{"formula": "Hf2Be2In", "sg": "P4/mbm", "case": "(221) surface", "xc": "DFT (r2SCAN)", "surface energy per unit area [J/m²]": 2.2}
{"formula": "tetragonal Gd3AlO", "sg": "P4/mbm", "xc": "DFT (r2SCAN)", "average volume per atom [Å³/atom]": 22}
{"formula": "tetragonal Cu2MnSnTe4", "sg": "I-42m", "xc": "r2SCAN+rVV10", "theoretical density [g/cm³]": 5.83, "decomposition energy ΔE_d (compound minus competing phases) [meV/atom]": 23, "cohesive energy per atom [eV/atom]": 3.40}
{"formula": "orthorhombic Ir3Sn4(201) surface", "sg": "Pnma", "xc": "DFT (PBEsol)", "surface energy per unit area [J/m²]": 1.2}
{"formula": "hexagonal ZrAgZn(11-24) surface", "sg": "P63/mmc", "xc": "DFT (r2SCAN)", "surface energy per unit area [J/m²]": 1.5}
{"formula": "triclinic Pb15OsTe24", "sg": "P1", "xc": "r2SCAN+rVV10", "net magnetization [μ_B/atom]": 0.1}
{"formula": "eta-Ti4Zn2N", "xc": "DFT (r2SCAN)", "minimum anti-site pair energy [eV]": 0.44}
{"formula": "monoclinic HgMoO4", "sg": "C2/c", "expt.": "volume 13.58 Å³/atom (diffraction)", "xc": "DFT (r2SCAN)", "average volume per atom [Å³/atom]": 14}
{"formula": "ScMg2Cu", "sg": "Cmcm", "xc": "DFT (r2SCAN)", "enthalpy of formation [eV/atom]": -0.1}
{"formula": "Cu7Si", "sg": "P-6m2", "xc": "r2SCAN+rVV10", "rigidity modulus [GPa]": 58, "Young's modulus of elasticity [GPa]": 158}
{"formula": "triclinic SrBi4O8", "sg": "P-1", "xc": "DFT (r2SCAN)", "optical dielectric constant calculated with r2SCAN": 4.64}
{"formula": "rhombohedral Zr2CO(10-14) surface", "sg": "R-3m", "xc": "DFT (r2SCAN)", "workfunction [eV]": 2.1}
{"formula": "monoclinic Mg3SeS2", "sg": "Cc", "xc": "a hybrid's calculation of manganese's light (HSE06 ΔSCF on r2SCAN+U's structure, scaled to measurement)", "emission energy E_em of Mn²⁺ [eV]": 2.215}
{"formula": "tetragonal K3Mg2Cl7", "sg": "I4/mmm", "xc": "r2SCAN+rVV10", "net magnetization [μ_B/atom]": 0.0}
{"formula": "monoclinic Ca3Ga2O6", "sg": "P21/c", "xc": "hybrid DFT (HSE06)", "net magnetization [μ_B/atom]": 0.0}
{"formula": "cubic Ag3Sn2Si3P6", "sg": "I-43m", "xc": "DFT (r2SCAN)", "enthalpy of formation [eV/atom]": -0.2}